Relaxed structures from a DFT study of Re on Al's site in MgAl2O4 (Fd-3m)

They can include metastable forms and reference structures, such as a clean host or a free molecule. Learned potentials proposed many of the starting structures, and made any amorphous part.

A periodic cell (Al51Mg26O104Re, charge +2, atomic moments summing to 1.9 μB), relaxed in r2SCAN with forces of up to 0.11 eV/Å left:
182
Lattice="12.1271 4.0424 0 4.0424 0 12.1271 0 -12.1271 4.0424" pbc="T T T"
Mg 9.102 1.003 1.005
O 1.906 -2.136 1.911
O 9.998 -2.128 1.912
O 4.139 0.081 1.901
O 12.234 0.111 1.919
Al 2.021 -4.039 2.025
Al 8.087 -2.019 2.019
Al 6.069 -0.019 2.016
Al 12.122 2.022 2.024
O 3.932 -4.151 2.134
O 6.175 -1.916 2.128
O 7.972 -0.103 2.13
O 10.207 2.131 2.131
Mg 7.082 -5.044 3.022
Mg 3.03 -1.044 3.031
Mg 11.115 -1.009 3.039
O 6.171 -8.208 3.937
O 3.926 -5.953 3.935
O 12.013 -5.949 3.932
O 2.133 -4.156 3.945
O 10.206 -4.152 3.929
O 7.974 -1.912 3.929
O 6.173 -0.113 3.924
O 12.008 2.125 3.932
Al 8.088 -8.088 4.039
Al 2.02 -6.057 4.03
Al 10.097 -6.065 4.036
Al 4.045 -4.038 4.04
Al 12.1 -4.04 4.019
Al 6.068 -2.028 4.039
Al 8.088 -0.009 4.043
Al 10.103 2.012 4.041
O 4.14 -10.227 4.14
O 1.907 -7.986 4.133
O 1.898 0.081 4.14
O 9.993 -7.973 4.152
O 8.181 -6.175 4.154
O 5.957 -3.941 4.157
O 4.158 -2.135 4.157
O 12.243 -2.135 4.157
O 9.992 0.108 4.157
O 8.19 1.909 4.163
Mg 0.993 -11.132 5.037
Mg 5.099 -7.029 5.002
Mg 13.131 1.014 5.048
Mg 9.091 -3.029 5.051
Mg 5.087 0.962 5.086
O 9.991 -6.177 5.949
O 12.219 -3.943 5.948
Al 4.03 -10.199 5.992
O 5.92 -10.216 5.963
Al 1.937 -8.101 5.979
O 8.188 -7.967 5.953
O 1.926 -6.217 5.968
O 4.163 -3.933 5.956
O 5.955 -2.124 5.953
O 8.185 0.115 5.955
O 9.998 1.911 5.955
O 3.943 -8.222 6.134
Al 10.105 -8.088 6.059
Al 8.095 -6.058 6.057
Al 6.072 -4.022 6.059
Al 4.042 -2.021 6.064
Al 12.111 -2.015 6.06
Al 10.106 0 6.064
Al 8.101 2.014 6.068
Al 14.14 4.022 6.068
O 2.13 -9.981 6.174
O 12.014 -8.194 6.179
O 6.166 -5.954 6.207
O 7.975 -4.153 6.177
O 2.129 -1.919 6.174
O 10.214 -1.911 6.172
O 3.921 -0.11 6.172
O 12.027 -0.115 6.172
Mg 7.125 -9.143 7.031
Mg 2.998 -5.006 7.042
Mg 11.092 -5.058 7.071
Mg 7.081 -1.014 7.079
O 3.905 -10.077 7.949
O 2.091 -8.221 7.985
O 10.205 -8.202 7.972
O 7.992 -5.943 7.986
O 6.187 -4.123 7.987
O 3.926 -1.908 7.971
O 12.021 -1.909 7.965
O 10.219 -0.108 7.97
Al 1.948 -10.199 8.072
Re 4.041 -8.087 8.084
Al 12.1 -8.11 8.088
Al 6.138 -5.971 8.098
Al 8.111 -4.017 8.082
Al 10.108 -2.013 8.086
Al 4.039 -0.004 8.088
Al 12.123 0.009 8.084
Al 14.144 2.028 8.088
O 5.993 -7.948 8.185
O 12.22 -6.184 8.184
O 4.18 -6.094 8.222
O 10.006 -3.926 8.197
O 8.203 -2.125 8.195
O 5.952 0.114 8.183
O 14.039 0.112 8.204
O 12.238 1.912 8.197
Mg 9.119 -7.069 9.099
Mg 5.055 -2.998 9.097
Mg 13.086 -2.984 9.139
Mg 9.097 1.009 9.088
O 12.236 -7.974 9.993
O 4.141 -7.948 10.035
O 5.954 -6.19 9.996
O 14.046 -6.174 9.962
O 8.197 -3.933 9.991
O 10.005 -2.131 9.996
O 4.152 0.109 9.994
O 12.241 0.103 9.997
O 14.037 1.917 9.999
Al 12.116 -6.069 10.112
Al 10.106 -4.039 10.111
Al 8.089 -2.022 10.104
Al 6.063 -0.002 10.103
Al 14.144 0.02 10.111
Al 12.125 2.019 10.108
O 6.158 -9.953 10.202
O 7.993 -8.185 10.222
Al 6.147 -8.07 10.191
Al 4.055 -5.97 10.178
O 10.22 -5.95 10.221
O 12.023 -4.161 10.216
O 3.946 -4.123 10.227
O 6.179 -1.905 10.218
O 14.292 -1.911 10.206
O 7.977 -0.111 10.208
O 10.214 2.127 10.215
Mg 11.12 -9.099 11.119
Mg 7.09 -5.037 11.133
Mg 11.11 -1.004 11.122
Mg 15.157 3.036 11.118
Mg 2.985 -9.141 11.167
O 7.968 -9.992 12.013
O 6.178 -8.184 12.037
O 14.254 -8.186 12.012
O 12.029 -5.952 12.015
O 3.945 -5.943 12.031
O 10.219 -4.154 12.017
O 7.977 -1.92 12.012
O 6.178 -0.11 12.016
O 14.263 -0.112 12.012
O 12.012 2.126 12.026
Al 6.065 -10.113 12.14
Al 10.113 -6.062 12.134
Al 12.123 -4.039 12.13
Al 6.064 -2.021 12.128
Al 14.146 -2.012 12.14
Al 8.087 -0.025 12.103
Al 10.109 2.012 12.114
O 4.158 -10.216 12.234
Al 8.111 -8.086 12.15
O 10.005 -7.975 12.24
O 8.198 -6.178 12.238
Al 4.04 -4.017 12.152
O 5.949 -3.933 12.239
O 14.04 -3.92 12.232
O 4.15 -2.122 12.243
O 12.243 -2.126 12.227
O 9.991 0.112 12.242
Mg 13.129 -7.083 13.147
Mg 9.097 -3.036 13.137
Mg 5.052 -7.067 13.162
O 5.949 -10.219 14.035
O 8.201 -7.973 14.044
O 9.999 -6.175 14.045
O 12.239 -3.926 14.031
Al 10.113 -8.087 14.149
Al 8.09 -6.058 14.146
Al 14.141 -4.041 14.147
Al 4.036 -10.112 14.151
O 3.925 -8.196 14.253
O 12.015 -8.201 14.265
O 14.254 -5.952 14.252
O 6.178 -5.95 14.262
Mg 7.075 -9.103 15.135

A periodic cell (Al51Mg26O104Re, atomic moments summing to 1.9 μB), relaxed in r2SCAN:
182
Lattice="12.1271 4.0424 0 4.0424 0 12.1271 0 -12.1271 4.0424" pbc="T T T"
Mg 9.084 1.01 1.014
O 1.909 -2.125 1.918
O 9.992 -2.13 1.912
O 4.147 0.065 1.87
O 12.235 0.124 1.925
Al 2.023 -4.035 2.03
Al 8.083 -2.019 2.022
Al 6.058 -0.006 2.017
Al 12.121 2.026 2.032
O 3.937 -4.147 2.138
O 6.175 -1.913 2.134
O 7.968 -0.108 2.135
O 10.203 2.126 2.132
Mg 7.08 -5.045 3.036
Mg 3.031 -1.011 3.036
Mg 11.108 -1.003 3.029
O 6.174 -8.202 3.939
O 3.933 -5.953 3.94
O 12.001 -5.954 3.915
O 2.133 -4.153 3.939
O 10.203 -4.152 3.915
O 7.972 -1.909 3.933
O 6.164 -0.108 3.932
O 11.995 2.119 3.94
Al 8.083 -8.088 4.045
Al 2.017 -6.066 4.038
Al 10.097 -6.065 4.033
Al 12.106 -4.037 4.016
Al 6.062 -2.019 4.045
Al 8.074 -0.001 4.048
Al 10.09 2.012 4.042
O 4.149 -10.256 4.113
O 1.881 -7.976 4.116
Al 4.044 -4.042 4.05
O 12.232 -2.121 4.142
O 9.992 -7.979 4.15
O 8.189 -6.177 4.153
O 5.955 -3.932 4.157
O 4.152 -2.133 4.155
O 1.864 0.065 4.151
O 9.984 0.106 4.154
O 8.183 1.909 4.16
Mg 0.967 -11.156 5.013
Mg 9.103 -3.024 5.044
Mg 5.063 -7.068 5.05
Mg 5.046 1.025 5.05
Mg 13.137 1.012 5.051
O 9.995 -6.178 5.945
O 12.202 -3.933 5.918
Al 3.992 -10.178 6
O 5.929 -10.222 5.955
O 3.878 -8.283 6.025
Al 1.966 -8.124 6.009
O 8.189 -7.973 5.954
O 1.913 -6.199 5.952
O 4.158 -3.934 5.96
O 5.953 -2.127 5.953
O 8.19 0.111 5.959
O 9.994 1.906 5.955
O 2.074 -10.035 6.117
Al 10.095 -8.09 6.064
Al 8.089 -6.057 6.065
Al 6.073 -4.034 6.068
Al 4.043 -2.021 6.064
Al 12.125 -2.023 6.054
Al 10.106 0 6.064
Al 14.138 4.034 6.06
O 11.998 -8.203 6.182
O 6.176 -5.947 6.197
O 7.988 -4.144 6.159
O 2.131 -1.916 6.174
O 10.218 -1.906 6.172
O 3.927 -0.108 6.168
O 12.022 -0.111 6.169
Mg 7.076 -9.103 7.069
Mg 3.039 -5.068 7.078
Mg 11.115 -5.058 7.066
Mg 7.075 -1.012 7.076
O 3.835 -10.176 7.885
O 1.973 -8.287 7.918
Al 1.952 -10.178 8.036
O 10.191 -8.209 7.978
O 8.021 -5.915 7.975
O 6.221 -4.108 7.978
O 3.933 -1.91 7.973
O 12.029 -1.908 7.968
O 10.228 -0.106 7.973
Re 4.042 -8.085 8.085
Al 12.092 -8.109 8.099
Al 6.133 -5.992 8.134
Al 8.119 -4.018 8.072
Al 10.122 -2.012 8.085
Al 4.04 0 8.078
Al 12.138 0.001 8.08
Al 14.15 2.02 8.083
O 12.191 -6.213 8.194
O 10.02 -3.919 8.191
O 8.217 -2.12 8.188
O 5.951 0.111 8.188
O 14.048 0.108 8.196
O 12.24 1.909 8.194
O 6.111 -7.883 8.252
O 4.249 -5.995 8.285
Mg 9.096 -7.069 9.104
Mg 5.054 -3.031 9.092
Mg 13.136 -3.024 9.101
Mg 9.103 1.003 9.098
O 12.224 -7.983 10.011
O 14.036 -6.18 9.974
O 8.213 -3.924 9.988
O 10.009 -2.126 9.995
O 4.147 0.105 9.99
O 12.244 0.108 9.992
O 14.037 1.913 9.993
Al 8.087 -10.105 10.117
O 4.206 -7.887 10.145
O 6.011 -6.135 10.054
Al 12.123 -6.07 10.105
Al 10.116 -4.038 10.105
Al 8.091 -2.025 10.095
Al 6.061 -0.007 10.098
Al 14.154 0.007 10.111
Al 12.129 2.019 10.106
O 6.171 -9.971 10.218
Al 6.119 -8.046 10.161
Al 4.092 -5.992 10.17
O 10.217 -5.949 10.224
O 12.023 -4.155 10.216
O 6.175 -1.917 10.21
O 14.283 -1.905 10.215
O 7.977 -0.124 10.202
O 10.22 2.129 10.215
O 8.009 -8.194 10.253
O 3.938 -4.107 10.257
Mg 3.021 -9.101 11.12
Mg 11.109 -9.104 11.126
Mg 11.128 -1.01 11.114
Mg 15.155 3.028 11.114
Mg 7.117 -5.014 11.157
O 7.98 -10.006 12.028
O 14.256 -8.195 12.013
O 12.022 -5.95 12.017
O 10.22 -4.149 12.019
O 7.979 -1.927 12.003
O 6.175 -0.122 12.003
O 14.247 -0.101 12.024
O 12.013 2.128 12.019
Al 6.067 -10.104 12.133
O 6.203 -8.193 12.054
Al 10.114 -6.062 12.137
O 3.935 -5.913 12.057
Al 12.129 -4.039 12.124
Al 6.064 -2.021 12.128
Al 14.152 -2.012 12.131
Al 8.093 -0.027 12.101
Al 10.102 2.011 12.124
O 4.152 -10.216 12.231
Al 8.105 -8.089 12.154
Al 4.034 -4.015 12.154
O 14.037 -3.925 12.231
O 12.241 -2.128 12.236
O 10.007 0.101 12.231
O 10.008 -7.975 12.255
O 8.21 -6.172 12.256
O 5.952 -3.92 12.252
O 4.149 -2.116 12.252
Mg 5.057 -7.066 13.142
Mg 13.132 -7.082 13.134
Mg 9.099 -3.029 13.142
O 5.947 -10.223 14.038
O 12.233 -3.929 14.032
Al 4.034 -10.109 14.139
O 8.206 -7.975 14.057
O 10.006 -6.171 14.051
Al 14.14 -4.043 14.137
O 3.92 -8.194 14.24
Al 10.114 -8.084 14.16
Al 8.093 -6.061 14.159
O 14.248 -5.956 14.246
O 12.02 -8.198 14.264
O 6.179 -5.946 14.26
Mg 7.07 -9.103 15.156

A periodic cell (Al51Mg26O104Re, charge -2), relaxed in r2SCAN:
182
Lattice="12.1271 4.0424 0 4.0424 0 12.1271 0 -12.1271 4.0424" pbc="T T T"
Mg 9.054 1.033 1.032
O 1.911 -2.109 1.926
O 9.972 -2.128 1.916
O 4.151 0.048 1.854
O 12.234 0.148 1.939
Al 2.03 -4.019 2.036
Al 8.072 -2.018 2.025
Al 6.046 0.003 2.016
Al 12.117 2.037 2.046
O 3.947 -4.144 2.147
O 6.17 -1.909 2.142
O 7.955 -0.106 2.142
O 10.191 2.127 2.144
Mg 3.032 -0.991 3.043
Mg 11.082 -0.977 3.008
Mg 7.079 -5.044 3.053
O 11.978 -5.964 3.882
O 10.179 -4.158 3.882
O 2.132 -4.144 3.927
O 7.961 -1.899 3.938
O 6.144 -0.097 3.939
Al 6.045 -10.109 4.046
O 6.156 -8.185 3.967
Al 1.995 -6.066 4.019
Al 10.091 -6.072 4.023
O 3.933 -5.96 3.955
Al 12.076 -4.026 3.979
Al 10.065 2.022 4.046
O 11.982 2.116 3.953
O 4.154 -10.297 4.076
Al 8.064 -8.083 4.062
O 1.817 -7.97 4.052
Al 4.043 -4.057 4.073
O 12.191 -2.103 4.098
Al 6.048 -2.011 4.051
Al 8.051 0.016 4.052
O 9.984 -7.988 4.154
O 8.197 -6.178 4.152
O 5.956 -3.92 4.159
O 4.141 -2.137 4.161
O 1.847 0.049 4.163
O 9.962 0.118 4.152
O 8.153 1.924 4.156
Mg 0.923 -11.197 4.972
Mg 9.121 -3.009 5.028
Mg 5.012 1.085 5.032
Mg 13.142 1.007 5.054
Mg 5.005 -7.089 5.2
O 12.142 -3.925 5.848
O 5.925 -10.229 5.939
O 3.741 -8.365 5.853
O 1.85 -6.18 5.883
O 10.007 -6.177 5.942
Al 3.953 -10.168 6.002
Al 1.932 -8.15 5.973
O 8.177 -7.974 5.968
O 4.151 -3.954 5.976
O 5.949 -2.124 5.952
Al 12.115 -2.019 6.027
O 8.182 0.116 5.961
O 9.98 1.908 5.959
O 2.025 -10.135 6.071
Al 10.079 -8.088 6.076
Al 8.102 -6.042 6.07
O 8.018 -4.124 6.141
Al 6.085 -4.032 6.074
Al 4.038 -2.037 6.069
Al 10.099 0.01 6.066
Al 14.136 4.037 6.059
O 11.975 -8.212 6.188
O 6.223 -5.911 6.19
O 2.131 -1.918 6.175
O 10.217 -1.889 6.167
O 3.93 -0.108 6.16
O 12.008 -0.099 6.162
Mg 6.976 -9.051 7.103
Mg 3.066 -5.234 7.105
Mg 11.154 -5.054 7.067
Mg 7.072 -1.015 7.077
O 3.801 -10.169 7.849
O 1.804 -8.368 7.781
Al 1.954 -10.17 8.005
O 10.175 -8.212 7.991
Re 3.973 -7.956 8.024
O 8.06 -5.883 7.97
O 6.285 -4.063 7.964
O 3.94 -1.913 7.973
O 12.052 -1.912 7.963
O 10.241 -0.099 7.977
Al 12.081 -8.114 8.113
Al 8.149 -4.003 8.059
Al 10.151 -2.006 8.085
Al 4.039 0.002 8.064
Al 12.161 -0.011 8.074
Al 14.16 1.999 8.076
O 12.159 -6.25 8.207
Al 6.147 -5.985 8.159
O 10.045 -3.907 8.182
O 8.244 -2.102 8.18
O 5.949 0.111 8.186
O 14.063 0.09 8.188
O 12.246 1.906 8.19
O 6.173 -7.818 8.334
O 4.356 -5.797 8.399
Mg 13.289 -3.044 9.044
Mg 9.081 -7.061 9.113
Mg 5.042 -3.09 9.076
Mg 9.108 1.001 9.107
O 12.217 -7.993 10.03
O 14.021 -6.189 9.977
O 8.245 -3.908 9.988
O 10.024 -2.116 9.99
O 4.14 0.104 9.979
O 12.245 0.122 9.991
O 14.029 1.92 9.989
Al 8.07 -10.093 10.12
O 6.078 -6.078 10.126
Al 12.128 -6.064 10.097
Al 10.145 -4.025 10.094
Al 8.096 -2.027 10.083
Al 6.057 -0.018 10.085
Al 14.157 0.013 10.123
Al 12.125 2.025 10.103
O 6.174 -9.965 10.231
Al 6.115 -7.996 10.168
O 4.281 -7.817 10.225
Al 4.114 -5.984 10.19
O 10.219 -5.941 10.229
O 12.051 -4.136 10.199
O 6.17 -1.935 10.193
O 7.976 -0.138 10.188
O 10.222 2.138 10.217
O 8.034 -8.194 10.287
O 3.921 -4.057 10.319
O 14.271 -1.862 10.264
Mg 3.051 -9.054 11.032
Mg 11.097 -9.109 11.134
Mg 11.146 -1.011 11.104
Mg 15.149 3.025 11.107
Mg 7.162 -4.969 11.195
O 7.985 -10.015 12.037
O 14.257 -8.207 12.012
O 12.021 -5.943 12.014
O 10.23 -4.135 12.013
O 7.979 -1.935 11.995
O 6.167 -0.14 11.98
O 12.002 2.137 12.016
Al 6.065 -10.094 12.131
O 6.23 -8.196 12.086
Al 10.122 -6.054 12.141
O 3.924 -5.874 12.102
Al 12.139 -4.029 12.107
Al 6.06 -2.02 12.122
Al 14.148 -1.994 12.14
O 14.226 -0.073 12.059
Al 8.097 -0.035 12.091
O 4.141 -10.211 12.21
Al 8.112 -8.088 12.17
Al 4.022 -3.994 12.175
O 14.039 -3.922 12.216
O 12.233 -2.122 12.247
O 10.018 0.09 12.224
O 10.018 -7.97 12.273
O 8.231 -6.16 12.28
O 5.958 -3.898 12.271
O 4.146 -2.09 12.269
Mg 5.056 -7.063 13.128
Mg 13.126 -7.088 13.118
Mg 9.106 -3.024 13.145
O 5.942 -10.228 14.037
O 12.223 -3.932 14.026
Al 4.024 -10.106 14.114
O 8.21 -7.974 14.072
O 10.014 -6.164 14.06
Al 14.127 -4.051 14.111
O 3.898 -8.196 14.208
Al 10.108 -8.072 14.186
Al 8.099 -6.061 14.181
O 14.234 -5.965 14.23
O 6.181 -5.933 14.25
O 12.014 -8.19 14.273
Mg 7.067 -9.1 15.181

A periodic cell (Al51Mg26O104Re, charge -1, atomic moments summing to 0.9 μB), relaxed in r2SCAN:
182
Lattice="12.1271 4.0424 0 4.0424 0 12.1271 0 -12.1271 4.0424" pbc="T T T"
Mg 9.074 1.015 1.021
O 1.91 -2.117 1.924
O 9.983 -2.129 1.913
O 4.151 0.058 1.856
O 12.234 0.134 1.932
Al 2.026 -4.029 2.034
Al 8.079 -2.019 2.024
Al 6.053 -0.001 2.017
Al 12.119 2.029 2.038
O 3.943 -4.147 2.143
O 6.174 -1.912 2.139
O 7.963 -0.109 2.139
O 10.197 2.124 2.137
Mg 7.081 -5.045 3.045
Mg 3.034 -0.993 3.039
Mg 11.1 -0.996 3.021
O 6.174 -8.2 3.947
O 3.936 -5.955 3.946
O 11.988 -5.961 3.898
O 2.134 -4.15 3.936
O 10.191 -4.155 3.902
O 7.967 -1.906 3.937
O 6.155 -0.1 3.938
O 11.988 2.117 3.946
Al 2.011 -6.069 4.032
Al 10.093 -6.07 4.029
Al 12.094 -4.034 4.001
Al 6.056 -2.013 4.05
Al 10.078 2.015 4.044
O 4.154 -10.278 4.088
Al 8.078 -8.091 4.052
O 1.851 -7.974 4.084
Al 4.045 -4.046 4.058
O 12.219 -2.112 4.128
Al 8.064 0.007 4.051
O 9.989 -7.985 4.152
O 8.191 -6.18 4.154
O 5.955 -3.928 4.159
O 4.148 -2.132 4.157
O 1.853 0.06 4.155
O 9.976 0.109 4.153
O 8.171 1.914 4.16
Mg 0.944 -11.178 4.99
Mg 9.108 -3.021 5.041
Mg 5.034 1.071 5.044
Mg 5.04 -7.094 5.098
Mg 13.139 1.011 5.052
O 5.931 -10.228 5.941
O 3.804 -8.317 5.934
O 1.895 -6.192 5.929
O 9.996 -6.18 5.943
O 12.178 -3.931 5.886
Al 3.974 -10.164 5.992
Al 1.96 -8.145 5.994
O 8.181 -7.98 5.959
O 4.154 -3.94 5.966
O 5.952 -2.128 5.955
Al 12.127 -2.026 6.045
O 8.192 0.11 5.96
O 9.992 1.903 5.958
O 2.044 -10.083 6.086
Al 10.085 -8.092 6.07
Al 8.089 -6.058 6.068
Al 6.074 -4.04 6.071
Al 4.043 -2.022 6.064
Al 10.106 0 6.064
Al 14.139 4.04 6.056
O 11.985 -8.209 6.181
O 6.185 -5.945 6.197
O 7.992 -4.142 6.151
O 2.133 -1.915 6.172
O 10.22 -1.902 6.169
O 3.931 -0.104 6.162
O 12.02 -0.109 6.167
Mg 7.019 -9.077 7.093
Mg 3.051 -5.116 7.084
Mg 11.128 -5.058 7.062
Mg 7.074 -1.012 7.075
O 1.903 -8.314 7.842
O 3.814 -10.196 7.855
Al 1.949 -10.167 8.014
O 10.185 -8.211 7.984
O 8.038 -5.901 7.972
O 6.234 -4.101 7.973
O 3.938 -1.911 7.971
O 12.042 -1.914 7.968
O 10.236 -0.109 7.975
Re 4.04 -8.082 8.082
Al 12.088 -8.111 8.103
Al 8.125 -4.016 8.067
Al 10.135 -2.015 8.083
Al 4.041 0.003 8.069
Al 12.149 -0.007 8.077
Al 14.157 2.013 8.077
O 12.175 -6.228 8.198
Al 6.138 -6.002 8.156
O 10.027 -3.917 8.186
O 8.225 -2.117 8.182
O 5.951 0.107 8.191
O 14.057 0.1 8.189
O 12.246 1.906 8.19
O 6.178 -7.855 8.326
O 4.273 -5.968 8.317
Mg 9.085 -7.07 9.108
Mg 5.051 -3.05 9.088
Mg 13.194 -3.05 9.078
Mg 9.112 0.996 9.105
O 12.221 -7.986 10.019
O 14.027 -6.182 9.973
O 8.228 -3.918 9.989
O 10.016 -2.124 9.99
O 4.143 0.103 9.984
O 12.249 0.109 9.989
O 14.038 1.912 9.988
Al 8.084 -10.101 10.124
O 6.041 -6.088 10.085
Al 12.123 -6.069 10.101
Al 10.128 -4.035 10.1
Al 8.094 -2.028 10.089
Al 6.06 -0.014 10.093
Al 14.159 0.002 10.111
Al 12.133 2.018 10.103
O 6.188 -9.977 10.239
Al 6.124 -8.024 10.175
O 4.279 -7.853 10.232
Al 4.111 -6.005 10.179
O 10.216 -5.948 10.226
O 12.032 -4.148 10.21
O 6.175 -1.926 10.204
O 14.281 -1.898 10.229
O 7.978 -0.134 10.195
O 10.229 2.128 10.214
O 8.033 -8.196 10.283
O 3.934 -4.099 10.273
Mg 3.045 -9.075 11.072
Mg 11.105 -9.107 11.129
Mg 11.138 -1.015 11.107
Mg 15.151 3.026 11.11
Mg 7.142 -4.992 11.179
O 7.992 -10.015 12.04
O 14.257 -8.2 12.01
O 12.021 -5.948 12.015
O 10.224 -4.143 12.017
O 7.98 -1.934 11.999
O 6.171 -0.134 11.992
O 14.239 -0.093 12.031
O 12.014 2.127 12.015
Al 6.073 -10.101 12.137
O 6.233 -8.197 12.085
Al 10.119 -6.058 12.14
O 3.93 -5.893 12.082
Al 12.134 -4.036 12.118
Al 6.064 -2.021 12.127
Al 14.153 -2.009 12.132
Al 8.096 -0.033 12.095
Al 10.101 2.009 12.123
O 4.149 -10.215 12.223
Al 8.117 -8.093 12.168
Al 4.032 -4.009 12.16
O 14.038 -3.928 12.223
O 12.24 -2.127 12.24
O 10.016 0.093 12.224
O 10.021 -7.973 12.267
O 8.224 -6.167 12.271
O 5.957 -3.909 12.263
O 4.148 -2.108 12.256
Mg 5.059 -7.068 13.133
Mg 13.131 -7.083 13.125
Mg 9.104 -3.027 13.145
O 5.945 -10.229 14.041
O 12.23 -3.93 14.031
Al 4.029 -10.108 14.127
O 8.216 -7.975 14.069
O 10.014 -6.169 14.056
Al 14.136 -4.047 14.125
O 3.91 -8.194 14.227
Al 10.118 -8.081 14.171
Al 8.098 -6.063 14.17
O 14.241 -5.959 14.24
O 12.025 -8.197 14.266
O 6.182 -5.941 14.256
Mg 7.069 -9.102 15.164

A periodic cell (Al51Mg26O104Re, charge +1, atomic moments summing to 2.9 μB), relaxed in r2SCAN:
182
Lattice="12.1271 4.0424 0 4.0424 0 12.1271 0 -12.1271 4.0424" pbc="T T T"
Mg 9.095 1.006 1.009
O 1.907 -2.13 1.914
O 9.993 -2.128 1.912
O 4.144 0.082 1.892
O 12.234 0.117 1.921
Al 2.022 -4.037 2.027
Al 8.084 -2.018 2.02
Al 6.063 -0.01 2.018
Al 12.122 2.023 2.026
O 3.935 -4.148 2.135
O 6.174 -1.913 2.131
O 7.97 -0.105 2.132
O 10.206 2.128 2.132
Mg 7.081 -5.046 3.029
Mg 3.03 -1.027 3.032
Mg 11.111 -1.006 3.033
O 6.175 -8.204 3.936
O 3.93 -5.951 3.936
O 12.006 -5.954 3.923
O 2.133 -4.153 3.941
O 10.203 -4.153 3.922
O 7.973 -1.911 3.931
O 6.171 -0.111 3.928
O 12.005 2.124 3.935
Al 8.087 -8.089 4.041
Al 2.018 -6.061 4.033
Al 10.097 -6.066 4.034
Al 4.045 -4.039 4.043
Al 12.102 -4.039 4.017
Al 6.066 -2.025 4.042
Al 8.084 -0.005 4.045
Al 10.098 2.013 4.042
O 4.145 -10.237 4.126
O 1.89 -7.982 4.122
O 12.236 -2.128 4.148
O 1.888 0.082 4.146
O 9.993 -7.976 4.15
O 8.186 -6.176 4.153
O 5.956 -3.937 4.157
O 4.156 -2.132 4.155
O 9.99 0.107 4.155
O 8.189 1.908 4.161
Mg 0.983 -11.142 5.027
Mg 5.078 -7.052 5.025
Mg 9.096 -3.028 5.049
Mg 13.133 1.013 5.049
Mg 5.076 0.982 5.077
O 9.993 -6.177 5.946
O 12.208 -3.939 5.93
Al 4.012 -10.176 5.994
O 5.924 -10.213 5.959
Al 1.951 -8.115 5.992
O 8.191 -7.972 5.952
O 1.915 -6.203 5.955
O 4.16 -3.932 5.956
O 5.955 -2.126 5.954
O 8.188 0.112 5.956
O 9.997 1.908 5.956
O 3.891 -8.236 6.069
Al 10.101 -8.089 6.061
Al 8.092 -6.06 6.06
Al 6.071 -4.031 6.064
Al 4.042 -2.021 6.064
Al 12.118 -2.019 6.056
Al 10.106 0 6.064
Al 8.094 2.018 6.072
Al 14.141 4.031 6.064
O 2.107 -10.018 6.151
O 12.007 -8.199 6.178
O 6.17 -5.956 6.203
O 7.978 -4.151 6.169
O 2.13 -1.917 6.174
O 10.215 -1.909 6.171
O 3.925 -0.111 6.172
O 12.024 -0.113 6.171
Mg 7.102 -9.12 7.052
Mg 11.101 -5.057 7.068
Mg 3.009 -5.025 7.05
Mg 7.079 -1.013 7.077
O 3.89 -10.101 7.934
O 2.026 -8.236 7.933
O 10.202 -8.204 7.975
O 8.004 -5.934 7.981
O 6.196 -4.125 7.982
O 3.929 -1.91 7.972
O 12.023 -1.908 7.966
O 10.221 -0.107 7.972
Al 1.95 -10.175 8.055
Re 4.043 -8.084 8.086
Al 12.1 -8.106 8.091
Al 6.134 -5.995 8.115
Al 8.111 -4.021 8.079
Al 10.113 -2.013 8.085
Al 4.04 -0.003 8.085
Al 12.128 0.005 8.082
Al 14.146 2.025 8.086
O 6.058 -7.935 8.236
O 12.207 -6.194 8.189
O 4.194 -6.069 8.235
O 10.009 -3.924 8.194
O 8.206 -2.124 8.192
O 5.951 0.11 8.186
O 14.041 0.112 8.199
O 12.239 1.911 8.196
Mg 9.11 -7.071 9.102
Mg 5.055 -3.016 9.095
Mg 13.11 -3.007 9.117
Mg 9.1 1.007 9.094
O 12.233 -7.976 10
O 5.977 -6.152 10.019
O 14.041 -6.171 9.967
O 8.204 -3.928 9.992
O 10.006 -2.128 9.995
O 4.149 0.106 9.992
O 12.242 0.104 9.994
O 14.037 1.914 9.996
O 4.192 -7.935 10.101
Al 12.119 -6.067 10.109
Al 10.11 -4.038 10.109
Al 8.09 -2.023 10.101
Al 6.062 -0.005 10.101
Al 14.149 0.01 10.109
Al 12.128 2.018 10.107
O 6.169 -9.967 10.215
O 8.002 -8.188 10.24
Al 6.132 -8.056 10.177
Al 4.072 -5.995 10.175
O 10.218 -5.95 10.223
O 12.021 -4.156 10.217
O 3.941 -4.125 10.235
O 6.178 -1.912 10.214
O 14.288 -1.914 10.211
O 7.977 -0.116 10.206
O 10.219 2.127 10.215
Mg 3.006 -9.118 11.145
Mg 11.116 -9.1 11.12
Mg 7.101 -5.027 11.143
Mg 11.117 -1.006 11.118
Mg 15.156 3.032 11.115
O 7.975 -9.999 12.021
O 6.194 -8.188 12.047
O 14.255 -8.19 12.012
O 12.025 -5.951 12.017
O 3.94 -5.933 12.043
O 10.218 -4.151 12.019
O 7.978 -1.921 12.01
O 6.175 -0.116 12.01
O 14.257 -0.109 12.015
O 12.014 2.126 12.022
Al 6.067 -10.109 12.137
Al 10.114 -6.061 12.135
Al 4.039 -4.02 12.15
Al 12.124 -4.038 12.128
Al 6.064 -2.021 12.127
Al 14.147 -2.014 12.136
Al 8.089 -0.023 12.105
Al 10.107 2.014 12.118
O 4.155 -10.219 12.234
Al 8.109 -8.088 12.152
O 10.009 -7.975 12.247
O 8.205 -6.173 12.248
O 5.952 -3.926 12.245
O 14.036 -3.924 12.233
O 4.15 -2.121 12.244
O 12.24 -2.126 12.231
O 9.998 0.109 12.238
Mg 13.131 -7.081 13.14
Mg 9.098 -3.032 13.139
Mg 5.056 -7.069 13.154
O 5.948 -10.222 14.037
O 10.003 -6.173 14.047
O 12.235 -3.927 14.033
Al 4.035 -10.111 14.145
O 8.205 -7.973 14.05
Al 14.139 -4.042 14.143
O 3.921 -8.196 14.246
Al 10.115 -8.086 14.154
Al 8.092 -6.059 14.153
O 14.251 -5.955 14.249
O 12.019 -8.2 14.263
O 6.178 -5.947 14.26
Mg 7.072 -9.101 15.143
